Crystal, Space group, System, Functional, Remark, Result, measured
Rb2AgCoCl6, P-3m1, -, DFT (LDA), -, calculated smallest direct gap 0.621 eV, -
VNbTaO6, P42nm, no spin, DFT-HSE06, -, calculated band gap 0.0 eV, -
CrAl4, I4/m, ↑↓↑↓ spin stacking of (001) planes, DFT-r2SCAN, -, magnetic moment 0.0 μB per atom, -
Co4Au5, I4/mmm, spins alternating (001) planes, DFT-PBEsol, -, volume 14 Å³ per atom, -
AlB2-type TiB2, P6/mmm, +1.12% shear strain between [1-100] and [11-20], DFT-r2SCAN, -, density of states within about 0.2 eV of the Fermi level 0.130 states/eV per atom; energy relative to the unstrained cell 1.024 meV/atom; shear stress 3.437 GPa, -
Ba2P2O7, C2/m, -, DFT-HSE06, -, electron effective mass 0.53 electron masses, -
Bi2GeO5, Cmc21, (100) plane strained biaxially by -2%, DFT-r2SCAN, -, lattice constant a 15.96 Å; lattice constant b 5.411 Å; lattice constant c 5.292 Å; density 8.291 g/cm³; mean distance to the nearest neighbour 1.965 Å; shortest distance from O to its first shell of neighbours 1.734 Å, "Bi2GeO5 (Cmc21): a = 15.667, b = 5.493, c = 5.376 Å (diffraction, on the paper's own axes)"
Ni3Cu7, Cm, -, DFT-PBEsol, -, density of states within about 0.2 eV of the Fermi level 0.621 states/eV per atom, -
Cs2NiRhS4, P2/c, -, HSE12, doubtful, calculated band gap 0.3 eV, -
Mg4S2I3Br, Cm, -, PBEsol+D3, doubtful, electron effective mass 0.40 electron masses, -
Sn4TeS7, P3m1, -, MACE-MPA-0+D3(BJ) (machine-learned potential), without LO-TO splitting, highest zone-center phonon 310 cm⁻¹, -
Mg3Hg4Se2Te5, R3m, +1.6% uniaxial strain along [0001], BEEF-vdW, -, "energy relative to the unstrained cell 1.234 meV/atom; uniaxial stress, positive in tension 0.724 GPa", -
Mg3Nb6O11, P-3m1, -, DFT-HSE06, -, calculated smallest direct gap 1.720 eV, -
AgAlSiTe2Se2, C2, C2 order with 100% unlike pairs, DFT-r2SCAN, -, calculated band gap 2.0 eV, -
KAlSe2, I4/mcm, -, DFT-HSE06, -, onset of strong absorption (10 per μm) 4.747 eV; reflectance at 589 nm 14.03 %; refractive index at 589 nm 2.197; extinction coefficient at 589 nm 0.000; refractive index at 193 nm 2.580; extinction coefficient at 193 nm 1.556, -
UCo3, R-3m, (0001) plane strained biaxially by +1.5%, CHGNet 0.3.0 (machine-learned potential), -, "energy relative to the unstrained cell 3.685 meV/atom; mean in-plane stress, positive in tension 2.926 GPa", -